First-principles data

GGA-PBE run on ordered Hf0.5Zr0.5SnS4 (space group No. 12), +1% uniaxial strain along [010] finished: E(ε) − E(0) = 0.419 meV/atom, uniaxial tensile stress (negative in compression) = 0.592 GPa
PET-OMat-S (machine-learned potential) run on TiHf2TaO8 (space group Pmmm) finished: G_VRH = 97.46 GPa, modulus of elasticity (Hill average) = 254.4 GPa, Poisson's ratio (Voigt–Reuss–Hill average) = 0.305, polycrystalline longitudinal sound velocity = 6.519 km/s, v_t (polycrystal) = 3.451 km/s, Debye characteristic temperature from elastic data = 500.6 K
GGA-PBEsol run on RuCo2Ni2Si10 (space group No. 160), +3% uniaxial strain along [1-100], other dimensions held finished: N(E) within ~0.4 eV of E_F = 0.290 states/eV per atom, E(ε) − E(0) = 8.556 meV/atom, uniaxial tensile stress (negative in compression) = 7.113 GPa
WC run on NaEuZn2 (space group No. 123), at 2 GPa finished: N(E) within ~0.4 eV of E_F = 1.034 states/eV per atom, maximum local spin moment = 6.737 μB
GGA-PBEsol run on CdZnGa4O8 (space group F-43m), -3.6% biaxial strain in the (110) plane finished: V/N = 10.6 Å³/atom
LDA run on Ge4SeS3 (space group Pm) finished: calculated band gap = 0.88 eV
MACE-MPA-0+D3(BJ) (machine-learned potential) run on InAlN2 (space group Cm), -1.5% uniaxial strain along [100] finished: V/N = 12.7 Å³/atom
GGA-PBE run on Zr2NCl (space group P-6m2), +2.4% biaxial strain in the (0001) plane finished: unit cell dimension a = 3.225 angstrom, c-axis lattice parameter = 7.012 angstrom, D_calc = 6.096 g/cc, average nearest-neighbor distance = 2.464 angstrom, minimum first-shell distance around Zr = 2.361 angstrom, longest center-to-vertex distance in the Zr coordination polyhedron = 2.361 angstrom
LDA run on WTaS3Se (space group P3m1) (remark: doubtful: it includes the strain energy of another functional's geometry) finished: formation energy from the elements = -0.99 eV/atom
GGA-PBE run on TiN, +1% biaxial strain in the (110) plane finished: V/N = 9.7 Å³/atom [measured: unstrained TiN (Fm-3m): volume = 9.49 Å³/atom (diffraction)]
GGA-PBEsol run on RuNbO4 (space group No. 65) finished: V/N = 11.0 Å³/atom
GGA-PBE run on Ag5CuSn2 (space group No. 25), +3% uniaxial strain along [100] finished: N(E) within ~0.2 eV of E_F = 0.292 states/eV per atom, uniaxial tensile stress (negative in compression) = 1.633 GPa
LDA run on zinc-blende HfC, at 4 GPa finished: calculated direct gap E_g,dir = 0.217 eV
GFN1-xTB (tight binding) run on Ga3P2As (space group No. 156), +0.75% uniaxial strain along [0001] (remark: without LO-TO splitting) finished: top zone-centre optical mode = 322 cm⁻¹
GGA-PBEsol run on Ba2CuTeSe6 (space group I4/m) finished: lowest optical phonon frequency at Γ (imaginary shown as negative) = -37.65 cm⁻¹
r²SCAN run on D019 Fe3Sn (space group P63/mmc) finished: N(E) within ~0.2 eV of E_F = 0.552 states/eV per atom, spin polarisation near the Fermi level = -31.95 %, maximum local spin moment = 2.721 μB [measured: ordered moment = 2.27 μB (single crystal, for Fe, 2 K, SQUID saturation magnetisation per Fe)]